Computed values

r²SCAN run on germanium monosulfide (GeS) (Fddd, #70) finished: electron density of states mass = 2.4 m_e, effective density of conduction states at 300 K = 9.3e+19 per cm³, distance to the next conduction band = 0.00 eV, hole mass = 0.34 m_e, hole density of states mass = 0.91 m_e, effective density of valence states at 300 K = 2.2e+19 per cm³; vs measured: GeS (orthorhombic layered, Pnma): hole mass 2.44 m_e (along c, 77 K, ARPES)
r²SCAN run on Sc2Zn16Si (R3m, #160) finished: reflectance (450 nm) = 65 %, reflectance (550 nm) = 60 %, reflectance (633 nm) = 59 %, reflectance (650 nm) = 59 %
r²SCAN+rVV10 run on Cs2GeP2 (Ibam) finished: mean Bader basin volume (Cs) = 39.6 Å³, mean Bader basin volume (Ge) = 15.9 Å³, mean Bader basin volume (P) = 36.3 Å³
HSE run on C7H13NO2 (P-1, #2) finished: theoretical least direct gap = 6.66 eV, theoretical band gap with spin-orbit coupling = 6.66 eV
r²SCAN run on AgCu2GeF8 (P-1, #2) finished: bulk over shear modulus = 2.58, longitudinal sound speed = 3.54 km/s, transverse sound speed = 1.79 km/s, mean sound speed = 2.01 km/s, Debye temperature = 255 K, minimum lattice thermal conductivity = 0.72 W/(m K)
HSE run on Cu3AuF8 (P-1) finished: theoretical band gap = 2.9 eV
r²SCAN+U+rVV10 run on K2LiMnCl6 (P-3m1) finished: volume = 24 Å³/atom
r²SCAN run on Ta2V3Al (R-3m, #166) finished: colour CIELAB (L*) = 81, colour CIELAB (a*) = 0.00, colour CIELAB (b*) = 4, colour CIELAB (C*) = 4